Computed values

Cd8SSe7 [P3m1], Zn substituting for Cd (site 7 of 8), 1 in 24 by PBEsol => calculated widest gap near the Fermi level 0.558 eV, calculated gap between filled and empty levels 0.558 eV
RuSiTa [Pnma], neutral silicon monovacancy (V_Si), supercell of 24 atoms by optPBE-vdW => density of states within about 0.4 eV of the Fermi level 0.661 states/eV per atom
(100) BiO8V2Y surface [I-4m2], film thickness 3.6 Å by HSE06 => calculated band gap 4.65 eV; vs measured: bulk Bi0.5Y0.5VO4 (alloy, I41/amd): band gap 2.7 eV (diffuse reflectance onset)
(111) PdZn3 surface [Pm-3m], film thickness 6.6 Å by PBEsol => surface energy 1.10 J/m2
MnSn2 [I4/mcm], calcium replacing manganese (Ca_Mn), with 25% calcium by HSE06 => density of states within about 0.4 eV of the Fermi level 0.436 states/eV per atom, spin polarisation near the Fermi level -25.49 %, net spin moment of the cell 11.48 μB, largest spin moment on one atom 4.481 μB
8H-SiC [P63mc], O substituting for C (site 3 of 4), 3.12% O by r²SCAN => calculated widest gap near the Fermi level 0.428 eV, calculated gap between filled and empty levels 0.428 eV; vs measured: undoped SiC (8H, P63mc): band gap 2.86 eV (indirect, exciton gap)
C2N3Nb3Ta2 [P3m1], neutral niobium monovacancy (V_Nb) (site 2 of 3), 40-atom supercell, referenced to the pure elements by PET-OMat-S (machine-learned potential) => defect formation energy 4.92 eV
(100) BaLaNO surface [Pca2_1], film thickness 7.4 Å by optB88-vdW (remark: doubtful: it includes the strain energy of another functional's geometry) => surface energy 0.86 J/m2